DFT results

compound  symmetry  system  theory  remark  bulk resistivity at room temperature [micro-ohm cm]  experiment
NiCoMo2  Pmmm  -  PBEsol  -  11.7  -
TiAl3 (titanium trialuminide)  Cmmm  -  PBEsol  -  12.2  TiAl3 (phase not stated): resistivity 16.5 μΩ cm (fused sample)
W2TaTi  P4mm  -  PBEsol  -  17.1  -
Al2CaSi2  P-3m1  -  PBEsol  -  37.8  -
AlB2-type magnesium diboride  -  -  r²SCAN  -  6.6  resistivity 14.4 μΩ cm (polycrystal, 300 K, fully dense, minor MgO, four-probe)
AlB2-type hafnium diboride  P6/mmm  2.5 GPa  PBEsol  -  4.5  HfB2 (P6/mmm) at ambient pressure: resistivity 10 μΩ cm
Al3CuPt  P3m1  at the lattice parameters of CoCuAl3  PBEsol  -  6.7  -
A15 V3Sb  -  -  PBEsol  doubtful  89.3  -
NiAs-type CuSn  -  4 GPa  PBEsol  -  4.9  -
AlB2-type zirconium boride  -  -2.4% (11-20) biaxial strain, out-of-plane dimension fixed  PBEsol  -  4.1  unstrained ZrB2 (hexagonal, P6/mmm): resistivity 9.2 μΩ cm
In2Li3  R-3m  [1-100], [0001] shear strain component = +3%  PBEsol  -  11.5  -
NbC (columbium carbide)  P-6m2  at the lattice parameters of WC  PBEsol  -  29.7  unstrained NbC (Fm-3m): resistivity 19 μΩ cm
C15 ZrMo2  Fd-3m  at 2.5 GPa  PBEsol  -  12.5  -
breithauptite (nickel monoantimonide)  -  -1.5% [0001] uniaxial strain  PBEsol  -  9.3  -
ZrHfBSi  P4/mmm  -  r²SCAN  -  12.0  -
A15 AlMo3  Pm-3n  6 GPa  PBEsol  -  17.3  AlMo3 (Pm-3n) at ambient pressure: resistivity 45.9 μΩ cm (293 K)
Hf2Si  I4/mcm  on the lattice of Hf2Ge  PBEsol  -  25.8  -
rock-salt HfN  Fm-3m  at 20 GPa  PBEsol  doubtful  8.6  HfN (cubic, Fm-3m) at ambient pressure: resistivity 33 μΩ cm (298 K)
fluorite-type cobalt disilicide  -  -  PBEsol  -  9.1  resistivity 15 μΩ cm (single crystal, 298 K, high residual resistivity from defects)
Cu  Fm-3m  -  r²SCAN  -  1.7  resistivity 1.7 μΩ cm (fcc, 298 K)
TaW3  P4_2/mmc  at the lattice parameters of W3Mo  PBEsol  -  24.6  -
D022 niobium trialuminide  -  15 GPa  r²SCAN  doubtful  13.8  -
NbHfN  P4/nmm  at the lattice parameters of TaNbN  PBEsol  -  57.3  -
α-nickel sulphide  P6_3/mmc  10 GPa  PBEsol  -  34.7  -
Nb3Sb  Pm-3n  -  r²SCAN  doubtful  73.2  resistivity 70 μΩ cm (single crystal, 295 K, spot-welded leads)
AuIn2  Fm-3m  at 4 GPa  r²SCAN  -  6.1  AuIn2 (Fm-3m) at ambient pressure: resistivity 8 μΩ cm (295 K, quoted from Jan et al.)
hexagonal tungsten monocarbide  -  -2.4% [0001] uniaxial strain  r²SCAN  -  11.4  unstrained WC (P-6m2): resistivity 19.2 μΩ cm (printed as conductivity)
RhLaSi3  I4mm  at the lattice parameters of LaRhGe3  PBEsol  -  37.2  -
rock-salt zirconium(III) nitride  Fm-3m  8 GPa  PBEsol  -  10.0  ZrN (NaCl type, Fm-3m) at ambient pressure: resistivity 13.6 μΩ cm (298 K)
CuAl2  Fm-3m  on the lattice of AuAl2  r²SCAN  -  6.2  unstrained CuAl2 (I4/mcm): resistivity 6.5 μΩ cm (295 K)
ZrSi2 (zirconium disilicide)  Fddd  -  PBEsol  -  13.5  ZrSi2 (Cmcm): resistivity 35 μΩ cm
Cu2TaTi  Pmmm  -  PBEsol  -  20.8  -